Computed values

r2SCANh run on NaSb [P21/c] finished: E_form = -0.47 eV atom⁻¹; vs experiment: formation enthalpy = -66.2 kJ/mol (at 298 K)
vdW-DF-cx run on CdSiP2 [I-42d] finished: incompressibility = 81 GPa; vs experiment: bulk modulus = 97 GPa (chalcopyrite)
r2SCANh run on wurtzite cuprous hydride finished: atomic volume = 7.9 A^3/atom; vs experiment: volume = 8.36 Å³/atom (diffraction)
PBE run on LBO (LBO) [Pna2₁, #33] finished: a = 8.513 Å, lattice parameter b = 7.406 Å, unit cell dimension c = 5.255 Å; vs experiment: a = 8.444, b = 7.377, c = 5.189 Å (173 K, diffraction, on the paper's own axes)
HISS run on monoclinic CsSbSe₂ [P2₁/c, #14], geometry optimized at the r²SCAN+rVV10 level finished: calculated E_g^dir = 2.48 eV
r2SCAN+rVV10 run on NaV2O4 [C2/c] finished: a = 11.631 Å, lattice parameter b = 5.746 Å, unit cell dimension c = 5.048 Å, β = 107.43 °
B3LYP run on double perovskite barium gadolinium niobate [I4/m, #87] finished: a = 6.042 Å, unit cell dimension c = 8.621 Å; vs experiment: a = 5.996, c = 8.515 Å (powder, 295 K, combined synchrotron X-ray and neutron Rietveld refinement)
PBEsol run on brucite (MDH) finished: c33 = 73.6 GPa, c44 = 27.7 GPa, c66 = 58.6 GPa; vs experiment: C33 = 46.3 GPa (brucite, trigonal, single crystal, 300 K, Brillouin scattering), C44 = 21.7 GPa (brucite, trigonal, single crystal, 300 K, Brillouin scattering)
revTPSS run on cubic chromium monosilicide [P2₁3, #198] finished: atomic volume = 11.8 A^3/atom; vs experiment: volume = 12.33 Å³/atom (diffraction)
BLYP, Reuss's bound, as under hydrostatic pressure run on K2Ca(CO3)2 [R-3m] finished: incompressibility = 33 GPa; vs experiment: bulk modulus = 46.9 GPa (single crystal, 295 K, single-crystal and powder synchrotron XRD in a diamond anvil cell)
optB86b-vdW run on dolomite CaMg(CO3)2 [R-3] finished: atomic volume = 10.7 A^3/atom; vs experiment: volume = 10.69 Å³/atom (diffraction)
PBE0 run on chalcostibite copper antimony disulphide [Pnma, #62] finished: atomic volume = 21.1 A^3/atom; vs experiment: volume = 20.69 Å³/atom (diffraction)
RPBE run on delta-molybdenum mononitride [P6₃mc, #186] finished: calculated band-gap energy = 0.00 eV; vs experiment: band gap = 0 eV (hexagonal, ordered, a metal, no gap)
r²SCAN run on orthorhombic NaIn(TeO₃)₂ [Pbca, #61] finished: a = 8.314 Å, lattice parameter b = 13.644 Å, unit cell dimension c = 10.667 Å; vs experiment: a = 8.265, b = 13.568, c = 10.673 Å (298 K, diffraction, on the paper's own axes)
r2SCANh run on hexagonal beryllium aluminium silicate [P6/mcc, #192] finished: incompressibility = 190 GPa; vs experiment: bulk modulus = 180 GPa (beryl, hexagonal, single crystal, single-crystal elasticity measurement)
PBE+D3 run on orthorhombic yttrium monoaluminate [Pnma, #62] finished: E_form = -3.41 eV atom⁻¹; vs experiment: formation enthalpy = -1813.4 kJ/mol, or -3.7589 eV/atom (perovskite, 298 K)
r2SCAN0 run on zinc-blende AlP [F-43m] finished: a = 5.463 Å; vs experiment: a = 5.42 Å (zinc blende)
HISS run on tetragonal lanthanum copper oxyselenide [P4/nmm, #129], r2SCAN-optimized structure finished: calculated band-gap energy = 3.17 eV; vs experiment: band gap = 2.82 eV
revPBE run on Na2In2GeS6 [Cc] finished: atomic volume = 28.1 A^3/atom; vs experiment: volume = 25.07 Å³/atom (293 K, diffraction)
r2SCANh run on tausonite (strontium titanium trioxide) finished: incompressibility = 196 GPa; vs experiment: bulk modulus = 172.03 GPa (perovskite, cubic, 298 K, isothermal, from single-crystal elastic constants, ultrasonic pulse)
PBE+D3 run on delafossite copper(I) ferrite (remark: without LO-TO splitting) finished: ω_max(Γ) = 631 cm^-1; vs experiment: highest zone-centre phonon = 692.3 cm⁻¹ (rhombohedral delafossite, single crystal, Raman spectroscopy)
revPBE run on hexagonal vanadium diboride finished: atomic volume = 7.9 A^3/atom; vs experiment: volume = 7.93 Å³/atom (295 K, diffraction)
r²SCAN run on orthorhombic BeSiN2 [Pna21] finished: E_form = -1.40 eV atom⁻¹
r2SCAN+D3 run on perovskite barium metastannate finished: longitudinal velocity of sound = 6.47 km s⁻¹, shear-wave speed = 3.82 km s⁻¹, T_Debye = 523 K; vs experiment: longitudinal speed of sound = 6373 m/s (cubic, ceramic, about 95% dense, ultrasonic pulse-echo), transverse speed of sound = 3.81 km/s (at 95% of the theoretical density, at room temperature, by ultrasonic pulse-echo, on a sintered polycrystal), Debye temperature = 522 K (polycrystal, 95% dense, from elastic constants, ultrasonic pulse-echo sound speeds)
revPBE run on tetragonal copper indium ditelluride [I4̄2d, #122] finished: atomic volume = 32.2 A^3/atom; vs experiment: volume = 29.33 Å³/atom (diffraction)
revPBE run on sulvanite copper niobium selenide [P4̄3m, #215] finished: a = 5.804 Å; vs experiment: a = 5.654 Å (powder)
r2SCAN0 run on CsCl-type caesium bromide [Pm3̄m, #221] finished: incompressibility = 16 GPa; vs experiment: bulk modulus = 15.8 GPa (295 K, average of room-temperature measurements in Landolt-Börnstein)
r²SCAN run on B2 HfRh finished: E_form = -0.88 eV atom⁻¹; vs experiment: formation enthalpy = -191.6 kJ/mol (experimental value quoted from Topor and Kleppa)
HSE06+D3 run on Ca3ZrSi2O9 [P21/c] finished: E_form = -3.34 eV atom⁻¹
LAK run on triclinic AgPd(IO₃)₃ [P1̄, #2] finished: a = 7.497 Å, lattice parameter b = 8.063 Å, unit cell dimension c = 8.748 Å, α = 63.43 °, β = 76.66 °, interaxial angle gamma = 82.60 °
CAM-B3LYP run on monoclinic Ba₂B₆O₉(OH)₄ [P2₁, #4], r2SCAN-optimized structure finished: calculated band-gap energy = 10.44 eV
r2SCAN+D4 run on triclinic KSbSe₂ [P1̄, #2] finished: a = 6.470 Å, lattice parameter b = 6.472 Å, unit cell dimension c = 12.454 Å, α = 99.16 °, β = 99.04 °, interaxial angle gamma = 103.27 °